Simulation summary

hcp scandium in P6$_3$/mmc by PW91 → computed band-gap energy 0.0 eV [expt.: band gap = 0 eV (a metal, no gap)]
Mg$_6$SnS$_4$Te$_3$ in Immm, (001) in-plane biaxial strain of +1% by PBE+D3(BJ) → computed band-gap energy 0.0 eV
Mg$_3$CdHgSSe$_4$ in Pm, (001) in-plane biaxial strain of +1.2% by DFT (PBEsol) → computed band-gap energy 0.6 eV
Sr2RuTiO6 in P4/mmm, +1.6% biaxial strain in the (001) plane, other dimensions held by DFT (PBE) → computed band-gap energy 0.0 eV
KLi3GeO4 in P-1, -1.5% biaxial strain in the (001) plane, other dimensions held by PBE0@PBE → computed band-gap energy 6.3 eV
Ti$_2$CSi in R$\bar{3}$m, at p = 2 GPa by DFT (PBE) → computed band-gap energy 0.0 eV
CdHgTe2 in P-4m2 by DFT (r2SCAN) → computed band-gap energy 0.3 eV
BiSbSe$_3$, 2D sheet, biaxially strained in plane by +1% by DFT-LDA → computed band-gap energy 0.5 eV
KLaZr$_2$O$_6$ in Pmm2, at p = 2 GPa by HSE06@PBE → computed band-gap energy 5.2 eV
KScZr$_2$O$_6$ in Amm2 by PBE+U → computed band-gap energy 3.3 eV
Ge$_2$Bi$_2$Te$_5$ in R3m, (0001) biaxial strain, ε$_∥$ = +1%, ε$_⊥$ = 0 by rev-vdW-DF2 → computed band-gap energy 0.3 eV
SnGeSi$_2$O$_8$ in P3 by HSE06@PBE → computed band-gap energy 4.8 eV
Pd$_3$Rh$_3$SbBi$_5$ in Cm, +2.4% strain applied along the [010] axis by DFT (PBE) → computed band-gap energy 0.0 eV
Al4AsPSb2 in Pm by RPBE+D3(BJ) → computed band-gap energy 0.8 eV
TaTi$_2$N$_3$ in Cm by optB88-vdW → computed band-gap energy 0.0 eV
Zn$_2$STe in R3m by HSEsol → computed band-gap energy 1.2 eV [expt.: ZnS0.5Te0.5 (alloy): band gap = 2.36 eV]
In$_2$AlP$_2$As in P3m1, at p = 1 GPa by GW (G0W0 from PBE) → computed band-gap energy 1.5 eV
TaNbTe5 in Pm, at 6 GPa by DFT (PBE) → computed band-gap energy 0.0 eV
InGaAs2 in R-3m, on the lattice of InGaSb2 by DFT (PBE) → computed band-gap energy 0.0 eV [expt.: Ga0.5In0.5As (alloy): band gap = 0.8 eV (polycrystal, 100 K, direct, n = 5e16 to 2.5e18 cm-3, photoconductivity)]
ScNbSe$_6$, 2D sheet, constrained to the LuNbSe$_6$ lattice by DFT (r2SCAN) → computed band-gap energy 0.0 eV
In$_2$As$_2$AlP$_5$ in R3m by DFT (PBEsol) → computed band-gap energy 0.0 eV
WS2, sheet, on the lattice of WSe2 by HSE06@PBE → computed band-gap energy 1.4 eV
InScO$_3$ in P3m1, constrained to the YScO$_3$ lattice by PBE0 → computed band-gap energy 3.7 eV
Ba$_2$ZrTiO$_6$ in Fm$\bar{3}$m by DFT (PBEsol) → computed band-gap energy 2.4 eV [expt.: Ba2ZrTiO6 (alloy, Pm-3m): band gap = 3.3 eV (diffuse reflectance)]
AlBSb$_2$ in R3m, at p = 3 GPa by WC → computed band-gap energy 0.0 eV
Ni$_3$Au$_3$Sn$_2$ in Pm by DFT (PBE) → computed band-gap energy 0.0 eV
2H-CuGaO2 in P63/mmc, -0.5% biaxial strain in the (0001) plane by GW (G0W0 from PBE) → computed band-gap energy 1.9 eV [expt.: unstrained CuGaO2 (phase not stated): optical gap = 3.6 eV (direct absorption edge, at F and L points)]
Ba$_2$LaFe$_3$O$_9$ in P$\bar{3}$m1, at p = 5 GPa by DFT-LDA → computed band-gap energy 0.0 eV
BaHgF$_4$ in R$\bar{3}$m, constrained to the BaCdF$_4$ lattice by HSE06@PBE → computed band-gap energy 4.4 eV
Zr$_6$AgGa$_2$ in P$\bar{6}$2m by DFT (PBEsol) → computed band-gap energy 0.0 eV
niobium pentoxide in I4/mmm, at p = 2 GPa by DFT (PBEsol) → computed band-gap energy 1.0 eV [expt.: Nb2O5 (amorphous) at ambient pressure: band gap = 3.4 eV]
InGaPSb in P3m1, at 3 GPa by DFT (PBEsol) (remark: doubtful: the gap is so narrow that the bands may be crossed or inverted) → computed band-gap energy 0.1 eV